Within r2SCAN+rVV10, MgUF6 (magnesium uranium fluoride) [R-3] is found to have a maximum atomic magnetic moment μ_max of 1.67 μB, a μ_0M of 0.20 T and a min(E_non-FM) − E_FM of 0.0 meV per magnetic atom.
CrVO4 (chromium(III) vanadate) [I41md] was studied in r²SCAN, where its maximum atomic magnetic moment μ_max equals 2.21 μB, its μ_0M equals 0.60 T and its min(E_non-FM) − E_FM equals 14 meV per magnetic atom. When CrVO4 (Cmcm) is measured, the ordered moment is 2.1 μB (for Cr, 4.2 K).
Co5O4(AsO4)2 [P-1] was studied in r2SCAN+U, where its maximum atomic magnetic moment μ_max equals 2.54 μB, its μ_0M equals 0.00 T and its min(E_non-FM) − E_FM equals -18 meV per magnetic atom.
Within r²SCAN, CaEuTh2P4 (calcium europium thorium phosphide) [R-3m] (remark: the magnetic order is undecided) is found to have a maximum atomic magnetic moment μ_max of 6.68 μB, a μ_0M of 0.00 T, a Fermi-level spin polarization magnitude of 0.0 % and a min(E_non-FM) − E_FM of -2 meV per magnetic atom.
Co3ZnAl2 intermetallic [P-3m1] was studied in r²SCAN (remark: the magnetic order is undecided), where its maximum atomic magnetic moment μ_max equals 0.30 μB, its μ_0M equals 0.00 T, its Fermi-level spin polarization magnitude equals 0.0 % and its min(E_non-FM) − E_FM equals -1 meV per magnetic atom.
NiMnAl2O6 (nickel manganese aluminum oxide) [R3] was studied in r2SCAN+U, where its maximum atomic magnetic moment μ_max equals 2.67 μB and its min(E_non-FM) − E_FM equals -3.4 meV per magnetic atom.
Within r²SCAN, W3Mn3B4 (tungsten manganese boride) [Amm2] is found to have a maximum atomic magnetic moment μ_max of 2.48 μB, a μ_0M of 0.00 T, a Fermi-level spin polarization magnitude of 0.0 % and a min(E_non-FM) − E_FM of -13 meV per magnetic atom.
NaU2Br6 [P-3] was studied in r2SCAN+rVV10, where its maximum atomic magnetic moment μ_max equals 3.16 μB, its μ_0M equals 0.32 T, its Fermi-level spin polarization magnitude equals 100 % and its min(E_non-FM) − E_FM equals 6 meV per magnetic atom.
Within r2SCAN+U, AcBi3Fe4O12 [Pm] is found to have a maximum atomic magnetic moment μ_max of 3.93 μB, a μ_0M of 0.00 T and a min(E_non-FM) − E_FM of -214 meV per magnetic atom.
NaLaTc2O6 (sodium lanthanum technetium oxide) [Pmn21] was studied in r2SCAN+rVV10, where its maximum atomic magnetic moment μ_max equals 1.47 μB, its μ_0M equals 0.00 T and its min(E_non-FM) − E_FM equals -309 meV per magnetic atom.
Within r2SCAN+rVV10, MnGa2Se4 (manganese selenogallate) [I-4] is found to have a maximum atomic magnetic moment μ_max of 4.28 μB. In experiments on MnGa2Se4 (I-4), the ordered moment is 4.8 μB (for Mn, neutron powder diffraction at 4.2 and 3 K).
pyrite-type MnTe2 [Pa-3] was studied in r²SCAN, where its maximum atomic magnetic moment μ_max equals 4.40 μB, its μ_0M equals 0.00 T, its Fermi-level spin polarization magnitude equals 0.0 % and its min(E_non-FM) − E_FM equals -97 meV per magnetic atom. When MnTe2 (Pa-3) is measured, the ordered moment is 5 μB (cubic, for Mn, 4.2 K).